BEEF-vdW run on delta-hafnium nitride finished: unit cell dimension a = 4.550 Å; vs experimental value: a = 4.526 Å (cubic)
AM05 run on monoclinic potassium triborate (KB3O5) (P21/c) finished: unit cell dimension a = 9.466 Å, cell length b = 6.697 Å, c-axis lattice parameter = 21.268 Å, lattice angle β = 93.92 degrees
BLYP run on cubic tantalum carbide finished: unit cell dimension a = 4.524 Å; vs experimental value: a = 4.46 Å (fcc)
optB86b-vdW run on cubic Laves phase HoPt2 finished: unit cell dimension a = 7.615 Å; vs experimental value: a = 7.591 Å (diffraction)
PBE0 run on TaNi3 (P21/m) finished: unit cell dimension a = 4.501 Å, cell length b = 5.049 Å, c-axis lattice parameter = 8.565 Å, lattice angle β = 101.07 degrees; vs experimental value: a = 4.532, b = 5.125, c = 8.632 Å (quoted cell, on the paper's own axes)
vdW-DF2 run on LiZnP (F-43m) finished: unit cell dimension a = 5.895 Å; vs experimental value: a = 5.779 Å (MgAgAs type)
optB88-vdW run on tetragonal LaCoGe3 (I4mm) finished: unit cell dimension a = 4.374 Å, c-axis lattice parameter = 9.910 Å; vs experimental value: a = 4.35, c = 9.868 Å (diffraction)
PBE+D3 run on orthorhombic gadolinium manganite (GdMnO3) (Pnma) finished: unit cell dimension a = 5.659 Å, cell length b = 7.591 Å, c-axis lattice parameter = 5.311 Å; vs experimental value: a = 5.866, b = 7.431, c = 5.318 Å (diffraction, on the paper's own axes)
optB88-vdW run on Fe2P-type palladium silicide finished: unit cell dimension a = 6.527 Å, c-axis lattice parameter = 3.540 Å; vs experimental value: a = 6.48, c = 3.42 Å (C22)
optB86b-vdW run on orthorhombic LaNi (Cmcm) finished: unit cell dimension a = 3.813 Å, cell length b = 10.720 Å, c-axis lattice parameter = 4.345 Å; vs experimental value: a = 3.907, b = 10.81, c = 4.396 Å (on the paper's own axes)
vdW-DF3-opt2 run on rock-salt RbH (Fm-3m) finished: unit cell dimension a = 5.930 Å; vs experimental value: a = 6.04 Å (NaCl type (B1))
PBE+D3 run on orthorhombic barium iodide finished: unit cell dimension a = 8.812 Å, cell length b = 5.273 Å, c-axis lattice parameter = 10.637 Å; vs experimental value: a = 8.922, b = 5.304, c = 10.695 Å (quoted from Brackett et al., on the paper's own axes)
vdW-DF-cx run on C15 CaAl2 (Fd-3m) finished: unit cell dimension a = 7.954 Å; vs experimental value: a = 8.04 Å (C15 (Cu2Mg type), diffraction)
OFR2 run on trigonal tellurium (P3121) finished: unit cell dimension a = 4.396 Å, c-axis lattice parameter = 5.926 Å; vs experimental value: a = 4.457, c = 5.926 Å (α (γSe type), 298 K)
optB88-vdW run on triclinic Tl4Ta2S11 (P-1) finished: unit cell dimension a = 7.868 Å, cell length b = 8.909 Å, c-axis lattice parameter = 13.382 Å, unit-cell parameter α = 72.48 degrees, lattice angle β = 88.86 degrees, γ = 85.95 degrees
vdW-DF2 run on LiCrGe2O6 pyroxene finished: unit cell dimension a = 9.805 Å, cell length b = 8.941 Å, c-axis lattice parameter = 5.480 Å, lattice angle β = 103.06 degrees; vs experimental value: a = 9.792, b = 8.715, c = 5.335 Å (monoclinic pyroxene, low-temperature, 2 K, neutron powder diffraction, on the paper's own axes)